DFT results

Task: estimate the r2SCAN result for NiTi3MoSi7 (Pmm2, orthorhombic).
Answer: calculated band gap Eg 0.0 eV

Task: estimate the r2SCAN result for Cu4Ni3Rh (I4/mmm, tetragonal) (at 10 GPa).
Answer: relative volume change -4.479 %

Q: What does LDA give for Cd7Al3 (C2/m)?
A: The calculated band gap Eg is 0.0 eV.

Q: What does WC give for Ta2B (I4/mcm)?
A: The density of states N(E) averaged over approximately EF ± 0.2 eV is 0.479 states/eV per atom.

Q: What does r2SCAN give for tetragonal zircon VBiO4 (+0.8% biaxial strain in the (100) plane)?
A: The harmonic mean of the directional hole effective masses is 0.803 m_0, the elastic strain energy is 1.425 meV per atom and the mean in-plane stress σ∥ (positive = tensile) is 2.240 GPa.

Q: What does HSE06 give for chalcopyrite GaCuSe2 (I-42d, tetragonal)?
A: The calculated band gap Eg is 1.4 eV.
When it is measured, the band gap is 1.7 eV (experimental value quoted from Samanta).

Q: What does PET-OMat-S (machine-learned potential) give for Ga2AuRh4Fe (P4/mmm, tetragonal) (-1.5% biaxial strain in the (001) plane) (remark: doubtful: it relaxed to a cell whose proportions differ from the given one's by over 8%)?
A: The elastic strain energy is 1.709 meV per atom and the mean in-plane stress σ∥ (positive = tensile) is -1.172 GPa.

Q: What does r2SCAN give for HfY2O5 (Cmcm, orthorhombic) (+2.4% biaxial strain in the (001) plane)?
A: The electron band mass is 0.54 m_0.

Q: What does MACE-MPA-0 (machine-learned potential) give for Zr4PbC2Se (P-6m2) (on the lattice of Zr4SnC2Se)?
A: The Hill-averaged shear modulus GH is 79.93 GPa, the Hill-averaged Young's modulus is 204.2 GPa, the second-order elastic constant C11 is 260.0 GPa, the second-order elastic constant C12 is 96.59 GPa, the second-order elastic constant C13 is 102.3 GPa and the second-order elastic constant C33 is 254.9 GPa.

Task: estimate the PET-OMAD-S+D3(BJ) (machine-learned potential) result for ordered GaSb0.5P0.5 (Pmc2_1, orthorhombic).
Answer: volume 23 Å^3/atom

Q: What does r2SCAN give for Zn3Mg2S3Te2 (R3m, rhombohedral)?
A: The calculated band gap Eg is 1.1 eV.

Q: What does r²SCAN+D3(BJ) give for C16H16N2Se4 (P-1)?
A: The ρ is 2.166 g cm⁻³, the mean nearest-neighbor separation is 1.216 Å, the a-axis lattice constant is 6.188 Å, the cell length b is 7.719 Å, the c-axis lattice parameter is 9.298 Å and the mean first-shell distance at the Se site is 1.875 Å.

Q: What does MS0 give for HfZr3P4 (P3m1)?
A: The density of states N(E) averaged over approximately EF ± 0.4 eV is 0.291 states/eV per atom.

Task: estimate the r2SCAN result for NbC (F-43m).
Answer: ρ 6.175 g cm⁻³, mean nearest-neighbor separation 2.093 Å, a-axis lattice constant 4.832 Å and minimum nearest-neighbour distance for Nb 2.093 Å
In the lab, NbC (cubic, Fm-3m) shows a density of 7.82 g/cm³ (298 K).

Task: estimate the LDA result for Na3TaF8 (C2/c) (at 6 GPa).
Answer: volume 11 Å^3/atom
Measurements on Na3TaF8 (C2/c) at ambient pressure find a volume of 12.42 Å³/atom (diffraction).

Q: What does SevenNet-l3i5 (machine-learned potential) give for Ti8SiC3 (R-3m)?
A: The volume is 15 Å^3/atom.

Q: What does PET-OMat-S (machine-learned potential) give for Mo2HfSi3C6 (P3m1, trigonal) (remark: without LO-TO splitting)?
A: The highest optical phonon frequency at Γ is 806 1/cm.

Task: estimate the r2SCAN result for CdAgNaSeS (P3m1, trigonal) (-1.5% uniaxial strain along [1-100]).
Answer: mean transverse normal strain 0.521 %

Q: What does HSE06+BSE give for C2Cl6Zn (P2_1/c, monoclinic) (at 2 GPa)?
A: The lowest direct exciton binding energy is 1.484 eV, the lowest dipole-allowed exciton energy is 3.338 eV and the RI at 589 nm (incl. excitons) is 1.920.

Task: estimate the r2SCAN result for Au6MnHf (C2/m, monoclinic) (+3.6% uniaxial strain along [010], other dimensions held).
Answer: density of states N(E) averaged over approximately EF ± 0.2 eV 0.358 states/eV per atom, spin polarization P close to the Fermi level -9.11 %, maximum site-projected spin moment 4.487 μ_B, elastic strain energy 11.54 meV per atom and σ (uniaxial, tension positive) 5.629 GPa

Q: What does LDA give for IrAgCoCu (P3m1)?
A: The total magnetic moment per atom is 0.4 Bohr magnetons per atom.

Q: What does r2SCAN give for AlIn6Sb7 (R3, rhombohedral) (remark: without LO-TO splitting)?
A: The highest optical phonon frequency at Γ is 291 1/cm.

Task: estimate the r2SCAN result for Nb4Ti (C2/m, monoclinic) (+1.6% uniaxial strain along [100]).
Answer: density of states N(E) averaged over approximately EF ± 0.2 eV 1.315 states/eV per atom, elastic strain energy 1.754 meV per atom and σ (uniaxial, tension positive) 2.204 GPa

Task: estimate the PBEsol result for VBaSe3 (Pm-3m, cubic).
Answer: density of states N(E) averaged over approximately EF ± 0.2 eV 0.960 states/eV per atom, spin polarization P close to the Fermi level 62.34 % and maximum site-projected spin moment 1.029 μ_B